{"compound": "Hf4RhCu intermetallic", "space_group": "P4/mmm", "method": "r²SCAN", "plasma energy ħω_p [eV]": 3.81, "rms Fermi velocity ⟨v_F²⟩^(1/2) [×10⁵ m/s]": 4.34, "interconnect figure of merit ρλ [×10⁻¹⁶ Ω m²]": 15.2, "minimum plasma frequency [eV]": 2.78, "largest intraband plasma frequency [eV]": 4.23, "ρ0λ along the best axis [×10⁻¹⁶ Ω m²]": 12.5}
{"compound": "Sc2PtAs (scandium platinum arsenide)", "space_group": "Amm2", "method": "r²SCAN", "D(EF) [per eV per atom]": 0.36}
{"compound": "ordered CuTe0.5S0.5", "space_group": "P-4m2", "method": "r²SCAN", "shear modulus [GPa]": 19.3, "Young's modulus [GPa]": 53.5, "Poisson's ratio": 0.38, "calculated density [g/cm3]": 5.77, "bulk modulus B [GPa]": 76.2, "A^U": 0.89}
{"compound": "NaCd2Cl5 (sodium cadmium chloride)", "space_group": "Cmcm", "method": "r²SCAN", "Eg (r2SCAN, no SOC) [eV]": 3.40}
{"compound": "Co5Sc2GeB2", "space_group": "P4/mbm", "method": "r²SCAN", "cell volume per atom [Å³ per atom]": 11.0}
{"compound": "TiNi6Pd intermetallic", "space_group": "P4/mmm", "method": "r²SCAN", "reflectance at 450 nm [%]": 65, "reflectance at 550 nm [%]": 66, "reflectance at 633 nm [%]": 68, "reflectance at 650 nm [%]": 68}
{"compound": "La3Ni8In intermetallic", "space_group": "R3m", "method": "r²SCAN", "average partial charge on lanthanum by Bader partitioning [e]": 1.17, "average partial charge on nickel by Bader partitioning [e]": -0.47, "average partial charge on indium by Bader partitioning [e]": 0.22}
{"compound": "CsKNpS3", "space_group": "C2/c", "method": "r²SCAN+rVV10 shifted to the HSE06 gap", "theoretical absorption onset energy minus bandgap [eV]": 0.16, "photon energy at which the direct absorption coefficient reaches 10 μm⁻¹ [eV]": 2.45, "direct contribution to the absorption coefficient at 589 nm [per μm]": 0.00, "ideal solar cell efficiency for a 0.5 μm thick absorber with direct absorption only [%]": 14.4}
{"compound": "C11H10Cl2N2O4", "space_group": "P-1", "method": "r²SCAN+rVV10", "energy separation ΔE to the next valence band [eV]": 0.05}
{"compound": "NaAgSrBr4 (sodium silver strontium bromide)", "space_group": "Imma", "method": "r²SCAN+rVV10", "Na-site Vzz [×10²¹ V/m²]": 0.25, "η of the EFG at Na": 0.36, "magnitude of e²qQ/h at the Na site [MHz]": 0.640, "highest nuclear quadrupole resonance frequency of sodium [MHz]": 0.327, "Ag-site Vzz [×10²¹ V/m²]": -5.40, "η of the EFG at Ag": 0.28}
{"compound": "ZrVW intermetallic", "space_group": "Imma", "method": "r²SCAN", "mean Bader basin volume V_Bader of Zr [Å3]": 15.1, "mean Bader basin volume V_Bader of V [Å3]": 14.0, "mean Bader basin volume V_Bader of W [Å3]": 23.4}
{"compound": "Mn2As2O7", "space_group": "C2/m", "method": "r²SCAN+U", "elastic constant C11 [GPa]": 179, "elastic constant C12 [GPa]": 75.0, "elastic constant C13 [GPa]": 88.0, "elastic constant C22 [GPa]": 149, "elastic constant C23 [GPa]": 102, "elastic constant C33 [GPa]": 170}
{"compound": "PdPtZn2 intermetallic", "space_group": "Fm-3m", "method": "r²SCAN", "plasma energy ħω_p [eV]": 7.17, "rms Fermi velocity ⟨v_F²⟩^(1/2) [×10⁵ m/s]": 8.89, "interconnect figure of merit ρλ [×10⁻¹⁶ Ω m²]": 9.32}
{"compound": "VNiAs (vanadium nickel arsenide)", "space_group": "Pnma", "method": "r²SCAN", "remark": "metallic, and in good metals electrons carry most of the heat", "bulk-to-shear modulus ratio": 1.99, "vl [km s⁻¹]": 5.76, "shear wave velocity [km s⁻¹]": 3.16, "Debye sound velocity vD [km s⁻¹]": 3.53, "characteristic Debye temperature Θ [K]": 444, "minimum lattice thermal conductivity [W/(m K)]": 1.2}
{"compound": "TlMo3Se3", "space_group": "P63/m", "method": "r²SCAN", "L* value": 72, "CIELAB a*": -4, "CIE 1976 b* coordinate": 0.00, "C* value in CIELAB color space": 4}
{"compound": "LaMnZn11", "space_group": "C2/m", "method": "r²SCAN", "shear modulus [GPa]": 53.4, "Young's modulus [GPa]": 133, "Poisson's ratio": 0.24, "calculated density [g/cm3]": 7.34, "bulk modulus B [GPa]": 85.6, "A^U": 0.29}
{"compound": "Y2IrCu intermetallic", "space_group": "P4/mmm", "method": "r²SCAN", "cell volume per atom [Å³ per atom]": 20.2}
{"compound": "Ba5Re3O18N", "space_group": "P6_3cm", "method": "r²SCAN", "per-atom electron population of the occupied Ba(5p) states": 5.9, "normalized first moment of the occupied Ba 5p projected density of states about the VBM [eV]": -10.44, "per-atom electron population of the occupied Re(5d) states": 3.8, "normalized first moment of the occupied Re 5d projected density of states about the VBM [eV]": -4.86, "per-atom electron population of the occupied N(2p) states": 1.8, "normalized first moment of the occupied N 2p projected density of states about the VBM [eV]": -8.87}
{"compound": "BiCdNpO6", "space_group": "P-31c", "method": "r²SCAN shifted to the HSE06 gap", "refractive index perpendicular to the c axis at 589 nm": 2.60, "refractive index along the c axis at 589 nm": 2.57}
{"compound": "FrBi2F7", "space_group": "Cmmm", "method": "r²SCAN shifted to the HSE06 gap", "photon energy at which the direct absorption coefficient reaches 1 μm⁻¹ [eV]": 4.90, "theoretical absorption onset energy minus bandgap [eV]": 0.01, "photon energy at which the direct absorption coefficient reaches 10 μm⁻¹ [eV]": 5.01, "direct contribution to the absorption coefficient at 589 nm [per μm]": 0.00, "ideal solar cell efficiency for a 0.5 μm thick absorber with direct absorption only [%]": 0.0}
{"compound": "Zr2Rh2In3 intermetallic", "space_group": "C2/m", "method": "r²SCAN", "volume-specific absorption cross-section σ_abs/V of a small sphere in H₂O (400–700 nm) [μm²/μm³]": 14, "volume-specific absorption cross-section σ_abs/V of a small sphere in H₂O (700–1350 nm) [μm²/μm³]": 5.4}
{"compound": "YPO4", "space_group": "P21/c", "observed": "YPO4 (I41/amd): optical gap = 8.55 eV (powder, 7 K, exciton peak in VUV luminescence excitation spectrum)", "method": "GW (G₀W₀@r²SCAN)", "theoretical Eg^dir [eV]": 8.98, "Z factor at the valence band edge": 0.80, "CBM quasiparticle weight Z": 0.85, "theoretical Eg^SOC [eV]": 8.96, "theoretical direct gap Eg,dir with spin-orbit coupling included [eV]": 8.98}
{"compound": "Y3MgAl2 intermetallic", "space_group": "P-3m1", "method": "r²SCAN", "closest Y–Al contact distance [Å]": 3.09, "closest Y–Mg contact distance [Å]": 3.18}
{"compound": "LaSc2", "space_group": "R-3m", "method": "r²SCAN", "La-site Vzz [×10²¹ V/m²]": -10.2, "η of the EFG at La": 0.00, "magnitude of e²qQ/h at the La site [MHz]": 50.6, "highest nuclear quadrupole resonance frequency of lanthanum [MHz]": 10.9, "Sc-site Vzz [×10²¹ V/m²]": 1.76, "η of the EFG at Sc": 0.00}